DFT results

We ran PBE+D3 on InGa₂AlO₆ (No. 146) ((0001) in-plane biaxial strain of +1%, no out-of-plane cell relaxation) and found that its calculated direct band gap is 2.378 eV.
We ran DFT (LDA) on SnSi7 (Pmm2) and found that its calculated direct band gap is 0.378 eV.
In the lab, unstrained Ba2ScTaO6 (Fm-3m) shows a band gap of 4.66 eV (powder, diffuse reflectance). When Ba2ScTaO6 (Amm2) (-0.5% uniaxial strain along [010]) is calculated with DFT-PBE, the calculated direct band gap is 1.701 eV.
When InAlPAs (No. 156) is calculated with GW (G0W0@PBE), the calculated direct band gap is 1.101 eV.
We ran GFN1-xTB (tight binding) on GeSnSi4N8 (P1) (+2.4% uniaxial strain along [100]) and found that its calculated direct band gap is 2.486 eV.
We ran DFT-PBE on ordered Hf₀.₅Zr₀.₅O₂ (No. 4) and found that its calculated direct band gap is 3.775 eV.
We ran HSEsol on LiBiTiSnO₆ (No. 146) (+1.5% strain applied along the [11-20] axis) and found that its calculated direct band gap is 3.678 eV.
When cubic CsPbBr3 (Pm-3m) is calculated with DFT-r2SCAN, the calculated direct band gap is 2.058 eV.
When InYAlN₃ (No. 4) is calculated with RPBE, the calculated direct band gap is 2.314 eV.
In experiments on Zn0.8Mg0.2O (alloy, Fm-3m), the smallest direct gap is 4.73 eV (film, abstract says band gap). We ran DFT-PBEsol on MgZn4O5 (R3m) (+3% biaxial strain in the (0001) plane) and found that its calculated direct band gap is 0.970 eV.
We ran HSE06@PBE on Ca₂SO (No. 123) and found that its calculated direct band gap is 3.953 eV.
When ZnAl2O4 spinel (Fd-3m) is calculated with DFT-PBE, the calculated direct band gap is 3.840 eV.
When YGaN₂ (No. 156) is calculated with DFT-PBE, the calculated direct band gap is 1.025 eV.
When HfSSe (No. 156) (+1% strain applied along the [11-20] axis) is calculated with GW (G0W0@PBE), the calculated direct band gap is 2.450 eV.
When α-lithium aluminum oxide (No. 166) ((0001) in-plane biaxial strain of +1.5%, no out-of-plane cell relaxation) is calculated with DFT-PBE, the calculated direct band gap is 6.177 eV.
When W₂Mo₂SSe₇ (No. 156) ((0001) in-plane biaxial strain of -1.6%) is calculated with optB88-vdW, the calculated direct band gap is 0.960 eV.